First-principles data

orthorhombic ScPb2TaO6 (space group #25) by SevenNet-0 (machine-learned potential) -> volume 14.2 Å³/atom
trigonal KMgNiO6I (space group #149), +3.6% biaxial strain in the (0001) plane by CHGNet 0.3.0+D3(BJ) (machine-learned potential) -> volume 15.9 Å³/atom
GeSc2SeTe3 (space group Imm2) by PBEsol -> volume 26.9 Å³/atom
Ru2Nb3N5 (space group R-3m), at 12 GPa by PBE -> volume 10.0 Å³/atom
orthorhombic K2SnAs2 (space group #72) by r2SCAN -> volume 34.0 Å³/atom
rhombohedral ScSbSe3 (space group #160), at 8 GPa by PET-OMAD-S (machine-learned potential) -> volume 21.1 Å³/atom
Ag (space group Fm-3m) by r2SCAN -> volume 17.3 Å³/atom; vs measured: volume 16.87 Å³/atom (diffraction)
rhombohedral NbSiC2 (space group #160) by AM05 -> volume 12.1 Å³/atom
tetragonal CuSn5O6 (space group #99), -2.4% biaxial strain in the (001) plane by LDA -> volume 15.6 Å³/atom
wurtzite GaN (space group P63mc), +2% biaxial strain in the (0001) plane by revPBE+D3(BJ) -> volume 11.9 Å³/atom; vs measured: unstrained GaN (P63mc): volume 11.52 Å³/atom (diffraction)
rhombohedral barium metatitanate (space group #160), -0.8% biaxial strain in the (10-10) plane by PBE -> volume 13.4 Å³/atom; vs measured: unstrained BaTiO3 (R3m): volume 12.84 Å³/atom (diffraction)
tetragonal Pd3Bi2AlCl2 (space group #119), at 0.5 GPa by PBE+D3(BJ) -> volume 21.5 Å³/atom
tetragonal LaYAl2O6 (space group #121), -1.5% biaxial strain in the (001) plane by PBE -> volume 10.5 Å³/atom
Cs5LiS3 (space group P-62m), at 2 GPa by PET-OMAD-S (machine-learned potential) -> volume 33.3 Å³/atom
tetragonal Sr2TiNbO6 (space group #87), -1.5% biaxial strain in the (001) plane by PBEsol -> volume 12.1 Å³/atom
tetragonal FeMn2PtNi4 (space group #99) by MACE-MPA-0 (machine-learned potential) -> volume 12.1 Å³/atom
GaCdInO4 (space group R3m) by SevenNet-0 (machine-learned potential) -> volume 13.3 Å³/atom
monoclinic B3N2P (space group #12) by LDA -> volume 10.4 Å³/atom
trigonal Hg2Zn4Se3Te3 (space group #156) by r2SCAN -> volume 27.8 Å³/atom
rhombohedral YAlO3 (yttrium monoaluminate) (space group #148), +0.5% biaxial strain in the (0001) plane by PBEsol -> volume 11.3 Å³/atom; vs measured: unstrained YAlO3 (P63/mmc): volume 12.34 Å³/atom (diffraction)
rhombohedral MgZnTe2 (space group #166) by PBEsol -> volume 24.3 Å³/atom
HfMo2ReS8 (space group P3m1) by PBE+D3(BJ) -> volume 18.2 Å³/atom
hexagonal TiMn2 (space group #194), -1.5% biaxial strain in the (0001) plane by r2SCAN -> volume 12.2 Å³/atom; vs measured: unstrained TiMn2 (P63/mmc): volume 13.27 Å³/atom (diffraction)
Al3FeCo2Ni2 (space group I4mm), +1.6% uniaxial strain along [100] by PBEsol -> volume 11.5 Å³/atom
NiZn4 (space group Im-3m) by PET-OMat-S (machine-learned potential) -> volume 17.0 Å³/atom
tetragonal Ca2NbSnO6 (space group #87) by MACE-MPA-0 (machine-learned potential) -> volume 13.0 Å³/atom
tetragonal HfZr3O8 (space group #111) by PBE -> volume 11.5 Å³/atom
Mg5In (space group P-62m), +0.8% biaxial strain in the (0001) plane by PET-MAD-S 1.6 (machine-learned potential) -> volume 22.7 Å³/atom
orthorhombic Cs2HgS2 (space group #55) by PBEsol -> volume 36.2 Å³/atom
orthorhombic Pb5Ge2Si5 (space group #25) by PBE -> volume 29.3 Å³/atom
trigonal WMoS4 (space group #164), -2% biaxial strain in the (0001) plane by LDA -> volume 16.3 Å³/atom
monoclinic PbGeF8 (space group #12) by PBE+D3(BJ) (remark: doubtful) -> volume 13.8 Å³/atom